Computed values

BiAlNaSb3 (space group Pnma), temperature: 300 / Boltzmann equation in r²SCAN+rVV10 / orientation-averaged phonon thermal conductivity at 300 K from r²SCAN Boltzmann transport calculations 0.82 W/(m·K) / smallest eigenvalue of the κ_L tensor at 300 K (r2SCAN-BTE) 0.46 W/(m·K) / lattice thermal conductivity anisotropy ratio κ_max/κ_min at 300 K (BTE, r2SCAN) 3.26 / average frequency-normalised phonon linewidth at 300 K (Boltzmann transport, r2SCAN) 3.64 % / off-diagonal fraction κ_OD/κ_L at 300 K (BTE, r2SCAN) 11.79 %
SnPbS2 (space group P2_1/m), temperature: 300 / Boltzmann equation in r²SCAN+rVV10 / orientation-averaged phonon thermal conductivity at 300 K from r²SCAN Boltzmann transport calculations 1.76 W/(m·K) / smallest eigenvalue of the κ_L tensor at 300 K (r2SCAN-BTE) 0.88 W/(m·K) / lattice thermal conductivity anisotropy ratio κ_max/κ_min at 300 K (BTE, r2SCAN) 3.02 / average frequency-normalised phonon linewidth at 300 K (Boltzmann transport, r2SCAN) 3.46 % / off-diagonal fraction κ_OD/κ_L at 300 K (BTE, r2SCAN) 8.08 %; vs experimental value: SnPbS2 (alloy, Pnma): thermal conductivity = 0.4 W/(m K) (95% dense, 295 K, laser flash)
SiC7 (space group P-43m), temperature: 300, grain: 20 / Boltzmann equation in r²SCAN / orientation-averaged phonon thermal conductivity at 300 K from r²SCAN Boltzmann transport calculations 269.71 W/(m·K) / smallest eigenvalue of the κ_L tensor at 300 K (r2SCAN-BTE) 269.71 W/(m·K) / lattice thermal conductivity anisotropy ratio κ_max/κ_min at 300 K (BTE, r2SCAN) 1.00 / average frequency-normalised phonon linewidth at 300 K (Boltzmann transport, r2SCAN) 0.10 % / off-diagonal fraction κ_OD/κ_L at 300 K (BTE, r2SCAN) 0.00 % / mean phonon thermal conductivity κ_ph at 300 K and 20 nm grain size calculated with the r2SCAN functional 34.2 W/(m·K)
Zn2MgO3 (space group Imm2), temperature: 300 / Boltzmann equation in r²SCAN / orientation-averaged phonon thermal conductivity at 300 K from r²SCAN Boltzmann transport calculations 34.13 W/(m·K) / r2SCAN phonon thermal conductivity κ_ph in the direction of poorest heat conduction at 300 K 30.2 W/(m·K) / lattice thermal conductivity anisotropy ratio κ_max/κ_min at 300 K (BTE, r2SCAN) 1.29 / average frequency-normalised phonon linewidth at 300 K (Boltzmann transport, r2SCAN) 0.96 % / off-diagonal fraction κ_OD/κ_L at 300 K (BTE, r2SCAN) 0.86 %
BiAlCdTe (space group R3m), temperature: 300 / Boltzmann equation in r²SCAN+rVV10 / orientation-averaged phonon thermal conductivity at 300 K from r²SCAN Boltzmann transport calculations 6.27 W/(m·K) / smallest eigenvalue of the κ_L tensor at 300 K (r2SCAN-BTE) 5.75 W/(m·K) / lattice thermal conductivity anisotropy ratio κ_max/κ_min at 300 K (BTE, r2SCAN) 1.14 / average frequency-normalised phonon linewidth at 300 K (Boltzmann transport, r2SCAN) 1.13 % / off-diagonal fraction κ_OD/κ_L at 300 K (BTE, r2SCAN) 0.63 %
ZnB2Se4 (space group I-4), temperature: 300, grain: 20 / Boltzmann equation in r²SCAN / orientation-averaged phonon thermal conductivity at 300 K from r²SCAN Boltzmann transport calculations 12.68 W/(m·K) / smallest eigenvalue of the κ_L tensor at 300 K (r2SCAN-BTE) 11.81 W/(m·K) / lattice thermal conductivity anisotropy ratio κ_max/κ_min at 300 K (BTE, r2SCAN) 1.22 / average frequency-normalised phonon linewidth at 300 K (Boltzmann transport, r2SCAN) 0.60 % / off-diagonal fraction κ_OD/κ_L at 300 K (BTE, r2SCAN) 0.65 % / mean phonon thermal conductivity κ_ph at 300 K and 20 nm grain size calculated with the r2SCAN functional 3 W/(m·K)
AlSiPN4 (space group P2_1/m), temperature: 300, grain: 20 / Boltzmann equation in r²SCAN / orientation-averaged phonon thermal conductivity at 300 K from r²SCAN Boltzmann transport calculations 108.32 W/(m·K) / smallest eigenvalue of the κ_L tensor at 300 K (r2SCAN-BTE) 62.26 W/(m·K) / lattice thermal conductivity anisotropy ratio κ_max/κ_min at 300 K (BTE, r2SCAN) 2.69 / average frequency-normalised phonon linewidth at 300 K (Boltzmann transport, r2SCAN) 0.32 % / off-diagonal fraction κ_OD/κ_L at 300 K (BTE, r2SCAN) 0.20 % / mean phonon thermal conductivity κ_ph at 300 K and 20 nm grain size calculated with the r2SCAN functional 18.4 W/(m·K)
SrCoN (space group P4/mmm), temperature: 300 / Boltzmann equation in r²SCAN (remark: without scattering by electrons or spins) / orientation-averaged phonon thermal conductivity at 300 K from r²SCAN Boltzmann transport calculations 41.44 W/(m·K) / r2SCAN phonon thermal conductivity κ_ph in the direction of poorest heat conduction at 300 K 16.69 W/(m·K) / ratio of the largest to the smallest principal lattice thermal conductivity at 300 K calculated with r2SCAN 5.4
zinc-blende CdTe (space group F-43m), temperature: 300, grain: 50 / Boltzmann equation in r²SCAN+rVV10 / orientation-averaged phonon thermal conductivity at 300 K from r²SCAN Boltzmann transport calculations 5.50 W/(m·K) / smallest eigenvalue of the κ_L tensor at 300 K (r2SCAN-BTE) 5.50 W/(m·K) / lattice thermal conductivity anisotropy ratio κ_max/κ_min at 300 K (BTE, r2SCAN) 1.00 / average frequency-normalised phonon linewidth at 300 K (Boltzmann transport, r2SCAN) 2.71 % / off-diagonal fraction κ_OD/κ_L at 300 K (BTE, r2SCAN) 1.64 % / mean phonon thermal conductivity κ_ph at 300 K and 50 nm grain size calculated using r2SCAN with van der Waals corrections 1.9 W/(m·K); vs experimental value: thermal conductivity = 0.06 W/(cm K) (298 K, approximate value)
γ-Zn3P2O8, temperature: 300 / Boltzmann equation in r²SCAN / orientation-averaged phonon thermal conductivity at 300 K from r²SCAN Boltzmann transport calculations 1.38 W/(m·K) / smallest eigenvalue of the κ_L tensor at 300 K (r2SCAN-BTE) 0.99 W/(m·K) / lattice thermal conductivity anisotropy ratio κ_max/κ_min at 300 K (BTE, r2SCAN) 1.75 / mean fractional phonon linewidth ⟨Γ/ω⟩ at T = 300 K from r²SCAN 5.2 % / wave-like tunneling fraction of the lattice thermal conductivity at 300 K calculated with r2SCAN 32 %
In4BaSe7 (space group Pmn2_1), temperature: 300 / Boltzmann equation in r²SCAN / orientation-averaged phonon thermal conductivity at 300 K from r²SCAN Boltzmann transport calculations 0.40 W/(m·K) / smallest eigenvalue of the κ_L tensor at 300 K (r2SCAN-BTE) 0.32 W/(m·K) / lattice thermal conductivity anisotropy ratio κ_max/κ_min at 300 K (BTE, r2SCAN) 1.47 / mean fractional phonon linewidth ⟨Γ/ω⟩ at T = 300 K from r²SCAN 3.7 % / wave-like tunneling fraction of the lattice thermal conductivity at 300 K calculated with r2SCAN 31 %
α-AlAgO2, temperature: 300 / Boltzmann equation in r²SCAN / orientation-averaged phonon thermal conductivity at 300 K from r²SCAN Boltzmann transport calculations 43.36 W/(m·K) / r2SCAN phonon thermal conductivity κ_ph in the direction of poorest heat conduction at 300 K 37.98 W/(m·K) / ratio of the largest to the smallest principal lattice thermal conductivity at 300 K calculated with r2SCAN 1.2 / mean fractional phonon linewidth ⟨Γ/ω⟩ at T = 300 K from r²SCAN 0.9 % / off-diagonal fraction κ_OD/κ_L at 300 K (BTE, r2SCAN) 0.41 %
Ra2AuP (space group Fm-3m), temperature: 300 / Boltzmann equation in r²SCAN+rVV10 / orientation-averaged phonon thermal conductivity at 300 K from r²SCAN Boltzmann transport calculations 1.40 W/(m·K) / smallest eigenvalue of the κ_L tensor at 300 K (r2SCAN-BTE) 1.40 W/(m·K) / lattice thermal conductivity anisotropy ratio κ_max/κ_min at 300 K (BTE, r2SCAN) 1.00 / average frequency-normalised phonon linewidth at 300 K (Boltzmann transport, r2SCAN) 2.53 % / off-diagonal fraction κ_OD/κ_L at 300 K (BTE, r2SCAN) 5.19 %
CuGe2P3 (space group Cc), temperature: 300 / Boltzmann equation in r²SCAN / orientation-averaged phonon thermal conductivity at 300 K from r²SCAN Boltzmann transport calculations 38.40 W/(m·K) / smallest eigenvalue of the κ_L tensor at 300 K (r2SCAN-BTE) 37.22 W/(m·K) / lattice thermal conductivity anisotropy ratio κ_max/κ_min at 300 K (BTE, r2SCAN) 1.09 / average frequency-normalised phonon linewidth at 300 K (Boltzmann transport, r2SCAN) 0.70 %; vs experimental value: CuGe2P3 (phase not stated): thermal conductivity = 3.76 W/(m K) (300 K)
BeGa2O4 (space group I-42d), temperature: 300 / Boltzmann equation in r²SCAN / orientation-averaged phonon thermal conductivity at 300 K from r²SCAN Boltzmann transport calculations 24.52 W/(m·K) / smallest eigenvalue of the κ_L tensor at 300 K (r2SCAN-BTE) 23.98 W/(m·K) / lattice thermal conductivity anisotropy ratio κ_max/κ_min at 300 K (BTE, r2SCAN) 1.07 / average frequency-normalised phonon linewidth at 300 K (Boltzmann transport, r2SCAN) 0.63 % / off-diagonal fraction κ_OD/κ_L at 300 K (BTE, r2SCAN) 1.48 %
TiCu2Se3 (space group Pmmn), temperature: 300 / Boltzmann equation in r²SCAN+rVV10 / orientation-averaged phonon thermal conductivity at 300 K from r²SCAN Boltzmann transport calculations 2.83 W/(m·K) / smallest eigenvalue of the κ_L tensor at 300 K (r2SCAN-BTE) 1.00 W/(m·K) / lattice thermal conductivity anisotropy ratio κ_max/κ_min at 300 K (BTE, r2SCAN) 4.09 / average frequency-normalised phonon linewidth at 300 K (Boltzmann transport, r2SCAN) 2.80 % / off-diagonal fraction κ_OD/κ_L at 300 K (BTE, r2SCAN) 2.67 %
ScS2 (space group C2/m), temperature: 300 / Boltzmann equation in r²SCAN / orientation-averaged phonon thermal conductivity at 300 K from r²SCAN Boltzmann transport calculations 7.82 W/(m·K) / r2SCAN phonon thermal conductivity κ_ph in the direction of poorest heat conduction at 300 K 3.73 W/(m·K) / ratio of the largest to the smallest principal lattice thermal conductivity at 300 K calculated with r2SCAN 2.7 / mean fractional phonon linewidth ⟨Γ/ω⟩ at T = 300 K from r²SCAN 1.6 % / off-diagonal fraction κ_OD/κ_L at 300 K (BTE, r2SCAN) 2.22 %
stishovite (SiO2), temperature: 300 / Boltzmann equation in r²SCAN / orientation-averaged phonon thermal conductivity at 300 K from r²SCAN Boltzmann transport calculations 83.96 W/(m·K) / r2SCAN phonon thermal conductivity κ_ph in the direction of poorest heat conduction at 300 K 66.2 W/(m·K) / lattice thermal conductivity anisotropy ratio κ_max/κ_min at 300 K (BTE, r2SCAN) 1.81 / average frequency-normalised phonon linewidth at 300 K (Boltzmann transport, r2SCAN) 0.46 % / off-diagonal fraction κ_OD/κ_L at 300 K (BTE, r2SCAN) 0.42 %; vs experimental value: thermal conductivity = 80 W/(m K) (single crystal, 295 K, time-domain thermoreflectance)
AlScO3 (space group C2/m), temperature: 300, grain: 1 / Boltzmann equation in r²SCAN / orientation-averaged phonon thermal conductivity at 300 K from r²SCAN Boltzmann transport calculations 26.16 W/(m·K) / smallest eigenvalue of the κ_L tensor at 300 K (r2SCAN-BTE) 17.26 W/(m·K) / lattice thermal conductivity anisotropy ratio κ_max/κ_min at 300 K (BTE, r2SCAN) 2.15 / average frequency-normalised phonon linewidth at 300 K (Boltzmann transport, r2SCAN) 0.90 % / off-diagonal fraction κ_OD/κ_L at 300 K (BTE, r2SCAN) 1.00 % / average lattice thermal conductivity at 300 K for a grain size of 1 nm (BTE, r2SCAN) 1.60 W/(m·K)
beta-HfB2O5, temperature: 300 / Boltzmann equation in r²SCAN / orientation-averaged phonon thermal conductivity at 300 K from r²SCAN Boltzmann transport calculations 13.19 W/(m·K) / smallest eigenvalue of the κ_L tensor at 300 K (r2SCAN-BTE) 11.86 W/(m·K) / lattice thermal conductivity anisotropy ratio κ_max/κ_min at 300 K (BTE, r2SCAN) 1.34 / average frequency-normalised phonon linewidth at 300 K (Boltzmann transport, r2SCAN) 0.87 % / off-diagonal fraction κ_OD/κ_L at 300 K (BTE, r2SCAN) 3.52 %
BiMgLaO (space group P4/nmm), temperature: 300 / Boltzmann equation in r²SCAN / orientation-averaged phonon thermal conductivity at 300 K from r²SCAN Boltzmann transport calculations 3.99 W/(m·K) / r2SCAN phonon thermal conductivity κ_ph in the direction of poorest heat conduction at 300 K 2.48 W/(m·K) / ratio of the largest to the smallest principal lattice thermal conductivity at 300 K calculated with r2SCAN 1.9 / mean fractional phonon linewidth ⟨Γ/ω⟩ at T = 300 K from r²SCAN 2.5 % / off-diagonal fraction κ_OD/κ_L at 300 K (BTE, r2SCAN) 3.17 %
YLu3C3 (space group R3c), temperature: 300 / Boltzmann equation in r²SCAN / orientation-averaged phonon thermal conductivity at 300 K from r²SCAN Boltzmann transport calculations 4.36 W/(m·K) / smallest eigenvalue of the κ_L tensor at 300 K (r2SCAN-BTE) 4.02 W/(m·K) / lattice thermal conductivity anisotropy ratio κ_max/κ_min at 300 K (BTE, r2SCAN) 1.26 / average frequency-normalised phonon linewidth at 300 K (Boltzmann transport, r2SCAN) 1.58 % / off-diagonal fraction κ_OD/κ_L at 300 K (BTE, r2SCAN) 8.05 %
Zn2AgTlAs2S6 (space group I222), temperature: 300 / Boltzmann equation in r²SCAN / orientation-averaged phonon thermal conductivity at 300 K from r²SCAN Boltzmann transport calculations 0.49 W/(m·K) / smallest eigenvalue of the κ_L tensor at 300 K (r2SCAN-BTE) 0.45 W/(m·K) / lattice thermal conductivity anisotropy ratio κ_max/κ_min at 300 K (BTE, r2SCAN) 1.20 / mean fractional phonon linewidth ⟨Γ/ω⟩ at T = 300 K from r²SCAN 3.4 % / wave-like tunneling fraction of the lattice thermal conductivity at 300 K calculated with r2SCAN 39 %
AlNaSb4 (space group Pnma), temperature: 300 / Boltzmann equation in r²SCAN+rVV10 / orientation-averaged phonon thermal conductivity at 300 K from r²SCAN Boltzmann transport calculations 0.87 W/(m·K) / smallest eigenvalue of the κ_L tensor at 300 K (r2SCAN-BTE) 0.49 W/(m·K) / lattice thermal conductivity anisotropy ratio κ_max/κ_min at 300 K (BTE, r2SCAN) 3.32 / average frequency-normalised phonon linewidth at 300 K (Boltzmann transport, r2SCAN) 3.61 % / off-diagonal fraction κ_OD/κ_L at 300 K (BTE, r2SCAN) 12.51 %
Sr3LaBi3 (space group R3c), temperature: 300 / Boltzmann equation in r²SCAN+rVV10 / orientation-averaged phonon thermal conductivity at 300 K from r²SCAN Boltzmann transport calculations 1.29 W/(m·K) / smallest eigenvalue of the κ_L tensor at 300 K (r2SCAN-BTE) 1.21 W/(m·K) / lattice thermal conductivity anisotropy ratio κ_max/κ_min at 300 K (BTE, r2SCAN) 1.21 / average frequency-normalised phonon linewidth at 300 K (Boltzmann transport, r2SCAN) 1.55 % / off-diagonal fraction κ_OD/κ_L at 300 K (BTE, r2SCAN) 11.29 %
Be3TeS2 (space group Cmc2_1), temperature: 300 / Boltzmann equation in r²SCAN+rVV10 / orientation-averaged phonon thermal conductivity at 300 K from r²SCAN Boltzmann transport calculations 31.50 W/(m·K) / κ_lat along the lowest-conductivity axis (T = 300 K, r2SCAN+rVV10) 28.2 W/(m·K) / lattice thermal conductivity anisotropy ratio κ_max/κ_min at 300 K (BTE, r2SCAN) 1.27 / average frequency-normalised phonon linewidth at 300 K (Boltzmann transport, r2SCAN) 0.37 % / off-diagonal fraction κ_OD/κ_L at 300 K (BTE, r2SCAN) 0.36 %
GaLaBaO4 (space group P2_12_12_1), temperature: 300 / Boltzmann equation in r²SCAN / orientation-averaged phonon thermal conductivity at 300 K from r²SCAN Boltzmann transport calculations 2.00 W/(m·K) / lattice thermal conductivity anisotropy ratio κ_max/κ_min at 300 K (BTE, r2SCAN) 1.11 / mean fractional phonon linewidth ⟨Γ/ω⟩ at T = 300 K from r²SCAN 3.3 % / off-diagonal fraction κ_OD/κ_L at 300 K (BTE, r2SCAN) 22.14 %
AlCrB2O6 (space group C2/m), temperature: 300, grain: 20 / Boltzmann equation in r²SCAN (remark: without scattering by spins) / orientation-averaged phonon thermal conductivity at 300 K from r²SCAN Boltzmann transport calculations 35.00 W/(m·K) / smallest eigenvalue of the κ_L tensor at 300 K (r2SCAN-BTE) 27.01 W/(m·K) / lattice thermal conductivity anisotropy ratio κ_max/κ_min at 300 K (BTE, r2SCAN) 1.64 / mean phonon thermal conductivity κ_ph at 300 K and 20 nm grain size calculated with the r2SCAN functional 10.9 W/(m·K)
ScRhB2O6 (space group R-3), temperature: 300 / Boltzmann equation in r²SCAN / orientation-averaged phonon thermal conductivity at 300 K from r²SCAN Boltzmann transport calculations 26.06 W/(m·K) / smallest eigenvalue of the κ_L tensor at 300 K (r2SCAN-BTE) 20.03 W/(m·K) / lattice thermal conductivity anisotropy ratio κ_max/κ_min at 300 K (BTE, r2SCAN) 1.45 / average frequency-normalised phonon linewidth at 300 K (Boltzmann transport, r2SCAN) 0.81 % / off-diagonal fraction κ_OD/κ_L at 300 K (BTE, r2SCAN) 1.05 %
MgCu7Ge8O24 (space group P2/m), temperature: 300 / Boltzmann equation in r²SCAN (remark: without scattering by spins) / orientation-averaged phonon thermal conductivity at 300 K from r²SCAN Boltzmann transport calculations 2.58 W/(m·K) / smallest eigenvalue of the κ_L tensor at 300 K (r2SCAN-BTE) 0.98 W/(m·K) / lattice thermal conductivity anisotropy ratio κ_max/κ_min at 300 K (BTE, r2SCAN) 5.20
Cs5GeBi2As (space group Pnma), temperature: 300 / Boltzmann equation in r²SCAN / orientation-averaged phonon thermal conductivity at 300 K from r²SCAN Boltzmann transport calculations 0.24 W/(m·K) / smallest eigenvalue of the κ_L tensor at 300 K (r2SCAN-BTE) 0.20 W/(m·K) / lattice thermal conductivity anisotropy ratio κ_max/κ_min at 300 K (BTE, r2SCAN) 1.53 / mean fractional phonon linewidth ⟨Γ/ω⟩ at T = 300 K from r²SCAN 5.0 % / wave-like tunneling fraction of the lattice thermal conductivity at 300 K calculated with r2SCAN 42 %
SnBe2P2Se (space group I-4m2), temperature: 300, grain: 20 / Boltzmann equation in r²SCAN / orientation-averaged phonon thermal conductivity at 300 K from r²SCAN Boltzmann transport calculations 35.68 W/(m·K) / smallest eigenvalue of the κ_L tensor at 300 K (r2SCAN-BTE) 17.76 W/(m·K) / lattice thermal conductivity anisotropy ratio κ_max/κ_min at 300 K (BTE, r2SCAN) 2.51 / average frequency-normalised phonon linewidth at 300 K (Boltzmann transport, r2SCAN) 0.42 % / off-diagonal fraction κ_OD/κ_L at 300 K (BTE, r2SCAN) 0.32 % / mean phonon thermal conductivity κ_ph at 300 K and 20 nm grain size calculated with the r2SCAN functional 6.71 W/(m·K)